- GeSSe [P-3m1, no. 164]: SCAN near-Fermi-level density of states (DOS, window half-width ≈ 0.2 eV) 0.157 states/eV per atom
- Ba2Fe2OS2F2 [I4/mmm, no. 139]: DFT (PBE) near-Fermi-level density of states (DOS, window half-width ≈ 0.2 eV) 0.389 states/eV per atom, spin polarization P close to the Fermi level -32.15 %, largest single-site spin moment (m_max) 3.307 μ_B
- TaW [P2/m, no. 10], ε_[100] = +0.5%, uniaxial: DFT (PBEsol) near-Fermi-level density of states (DOS, window half-width ≈ 0.2 eV) 0.738 states/eV per atom, E_strain 0.236 meV atom⁻¹, uniaxial tensile stress (negative in compression) 1.010 GPa
- PbCu2 [I4/mmm, no. 139]: PBE+D3 near-Fermi-level density of states (DOS, window half-width ≈ 0.2 eV) 0.404 states/eV per atom, mean magnitude of the group velocity on the Fermi surface 9.301 10⁵ m/s
- Zr3Zn [Pmm2]: revTPSS near-Fermi-level density of states (DOS, window half-width ≈ 0.2 eV) 1.015 states/eV per atom
- LiIrAl2 [Fm-3m, no. 225]: DFT (r2SCAN) near-Fermi-level density of states (DOS, window half-width ≈ 0.2 eV) 0.371 states/eV per atom, mean magnitude of the group velocity on the Fermi surface 8.158 10⁵ m/s
- TiTaRu2 [P4/mmm], +1% biaxial strain in the (110) plane: DFT (PBEsol) near-Fermi-level density of states (DOS, window half-width ≈ 0.2 eV) 0.786 states/eV per atom, mean magnitude of the group velocity on the Fermi surface 3.548 10⁵ m/s, E_strain 2.671 meV atom⁻¹, average in-plane stress (σxx + σyy)/2 (tensile > 0) 3.353 GPa
- FeCoNi [P3m1, no. 156], (0001)-plane biaxial strain: +0.5%: DFT (PBE) near-Fermi-level density of states (DOS, window half-width ≈ 0.2 eV) 1.252 states/eV per atom, mean magnitude of the group velocity on the Fermi surface 2.394 10⁵ m/s, spin polarization P close to the Fermi level -73.55 %, largest single-site spin moment (m_max) 2.510 μ_B, E_strain 0.697 meV atom⁻¹, average in-plane stress (σxx + σyy)/2 (tensile > 0) 1.931 GPa
- Ag2NiSn [Fm-3m, no. 225], with the lattice vectors of Cu2NiSn: DFT (LDA) near-Fermi-level density of states (DOS, window half-width ≈ 0.2 eV) 0.355 states/eV per atom, mean magnitude of the group velocity on the Fermi surface 8.988 10⁵ m/s, largest single-site spin moment (m_max) 0.000 μ_B
- Fe5Mo3 [Im-3m, no. 229], (111)-plane biaxial strain: +2.4%: DFT (PBE) near-Fermi-level density of states (DOS, window half-width ≈ 0.2 eV) 1.097 states/eV per atom, spin polarization P close to the Fermi level 43.27 %, largest single-site spin moment (m_max) 2.537 μ_B, E_strain 15.86 meV atom⁻¹, average in-plane stress (σxx + σyy)/2 (tensile > 0) 7.916 GPa
- HfZrN [Cmmm, no. 65], ε_[010] = -2%, uniaxial: optB86b-vdW near-Fermi-level density of states (DOS, window half-width ≈ 0.2 eV) 0.463 states/eV per atom
- A15 V3Ge [Pm-3n]: WC (remark: doubtful: the average over energy may be far from the value at the Fermi level itself, and can even change the other way) near-Fermi-level density of states (DOS, window half-width ≈ 0.2 eV) 1.551 states/eV per atom
- VNbO4 [Cmmm, no. 65]: optB88-vdW near-Fermi-level density of states (DOS, window half-width ≈ 0.2 eV) 0.552 states/eV per atom, spin polarization P close to the Fermi level 81.32 %, largest single-site spin moment (m_max) 1.483 μ_B
- Ba2TaIrO6 [P4/mmm, no. 123], (001)-plane biaxial strain: +1.5%: DFT (LDA) near-Fermi-level density of states (DOS, window half-width ≈ 0.2 eV) 0.332 states/eV per atom, E_strain 8.276 meV atom⁻¹, average in-plane stress (σxx + σyy)/2 (tensile > 0) 6.377 GPa
- LaCrGe3 [P63/mmc, no. 194], (11-20)-plane biaxial strain: -1.5%: DFT (PBE) near-Fermi-level density of states (DOS, window half-width ≈ 0.2 eV) 0.355 states/eV per atom, spin polarization P close to the Fermi level -54.59 %, largest single-site spin moment (m_max) 1.396 μ_B, E_strain 5.832 meV atom⁻¹, average in-plane stress (σxx + σyy)/2 (tensile > 0) -3.194 GPa; vs experimental value: unstrained LaCrGe3 (P63/mmc): ordered moment = 1.22 μB (for Cr, by neutron diffraction)
- CuSnO2 [P4mm, no. 99], at 2 GPa: DFT (LDA) near-Fermi-level density of states (DOS, window half-width ≈ 0.2 eV) 0.433 states/eV per atom, mean magnitude of the group velocity on the Fermi surface 3.374 10⁵ m/s